r²SCAN gives cubic Li1 Rh1 Tl1 V1 [#216] a V/N of 15.2 A^3/atom.

PET-OMat-S (machine-learned potential) gives LaIrH6 [R-3m] a V/N of 9.4 A^3/atom.

MACE-MPA-0 (machine-learned potential) gives trigonal Be1 Cd5 S5 Te1 [#156] a V/N of 25.8 A^3/atom.

GGA-PBEsol gives monoclinic Bi1 Hg3 I3 [#6] a V/N of 38.8 A^3/atom.

HISS predicts that monoclinic O2 Sc1 [#12] has a V/N of 10.4 A^3/atom.

GGA-PBEsol gives tetragonal Hg4 Pb1 S5 [#139] (at 0.5 GPa) a V/N of 21.3 A^3/atom.

When Ti3Ir (Pm-3n) is measured, the volume is 15.71 Å³/atom (diffraction). MACE-MPA-0 (machine-learned potential) gives A15 Ti3Ir a V/N of 15.4 A^3/atom.

MACE-MPA-0 (machine-learned potential) predicts that rhombohedral Ag3 Pt5 [#166] has a V/N of 16.1 A^3/atom.